- Al5P4As in R3m, neutral V_Al center (site 3 of 5), 70-atom cell, from the pure elements: PBE+D3(BJ) (remark: doubtful: it includes the strain energy of another functional's geometry) formation energy 5.26 eV
- CdHgBr4 in P-4m2, Te_Br center (next to 2 Hg), under +0.75% of biaxial strain in the (001) plane, 1 in 16: PBE+D3(BJ) net spin moment of the cell 1 μB, largest spin moment on one atom 0.437 μB
- Cu3AgIn4S8 in C2: SevenNet-0+D3(BJ) (machine-learned potential) shear modulus (Hill average) 14.12 GPa, Young's modulus (Hill average) 39.38 GPa, highest zone-centre vibration of the computed cell 323.6 cm⁻¹, energy of mixing from AgInS2 and CuInS2 in the Ama2 structure -0.408 meV/atom, Poisson's ratio (Hill average) 0.394, longitudinal speed of sound in a polycrystal 4.078 km/s
- ZnCdO2 in P4/mmm, (110) facet, 4.5 Å film: DFT-PBEsol work function 4.74 eV
- divanadium hydride in I41/amd, neutral C_i center, 24-atom cell: DFT-r2SCAN density of states within about 0.4 eV of the Fermi level 0.525 states/eV per atom
- InGaSb2 in P3m1, (11-20) facet, 6.7 Å film: DFT-PBE calculated band gap 0.54 eV; vs experimental value: bulk Ga0.5In0.5Sb (alloy, F-43m): band gap 0.34 eV
- Al6As5P in P31m, (10-10) facet, 12.0 Å film: DFT-PBE mean distance to the nearest neighbour 2.426 Å, distance between the film's outermost nuclei 10.47 Å, shortest distance between two atoms 2.374 Å
- PdNiSi2 in Pmn21, (100) surface, 8.5 Å film: DFT-PBE mean distance to the nearest neighbour 2.315 Å, distance between the film's outermost nuclei 6.716 Å, shortest distance between two atoms 2.230 Å
- rock-salt ZnO in Fm-3m: HSE06@PBE calculated band gap 2.76 eV; vs experimental value: ZnO (P63mc): band gap 3.2 eV (bulk)
- nickel monoaluminide, (110)-oriented film, about 14 Å thick, with Ti for the outermost Al: DFT-PBE mean distance to the nearest neighbour 2.486 Å, height between the outermost atoms 12.66 Å, distance from a replaced site to the nearest atom of the rest of the film 2.522 Å
- digold trioxide in Fdd2, (010) facet, 6.4 Å film: DFT-PBEsol ionization energy 6.56 eV
- BAs, sheet: DFT-PBE calculated widest gap near the Fermi level 0.759 eV, calculated gap between filled and empty levels 0.759 eV
- MgCd4Zn3O8 in Pm: SevenNet-l3i5 (machine-learned potential) formation energy -1.36 eV/atom
- Ga4TeSeS2 in Pm: DFT-PBE density 4.206 g/cm³, mean distance to the nearest neighbour 2.410 Å, lattice constant a 5.997 Å, lattice constant b 3.891 Å, lattice constant c 9.300 Å, β of the conventional cell 91.14 °
- Zr4WC5 in R-3m: DFT-PBEsol lattice constant a 3.247 Å, lattice constant c 39.83 Å
- orthorhombic tridymite (silicon(IV) oxide) in C2221: DFT-PBE lattice constant a 5.030 Å, lattice constant b 8.903 Å, lattice constant c 8.408 Å, density 2.120 g/cm³, mean distance to the nearest neighbour 1.631 Å, shortest distance between two atoms 1.625 Å; vs experimental value: a = 5.034, b = 8.755, c = 8.212 Å (diffraction, on the paper's own axes), density 2.26 g/cm³ (α-tridymite, natural mineral)